First-principles data

Formula & Symmetry & System & Method & Result & measured \\
\hline
InVO4 (indium vanadate) & P-1, no. 2 & treated as non-magnetic & r2SCAN+rVV10 & average volume per atom 11 A^3/atom & InVO4 (Cmcm): volume = 13.53 Å³/atom (diffraction) \\
AcMgGa2 & Pnma, no. 62 & - & r2SCAN & ρ 6.43 g/cm³; energy relative to competing phases 23 meV atom⁻¹; cohesive energy per atom 3.30 eV per atom; DOS(EF) 0.47 per eV per atom & - \\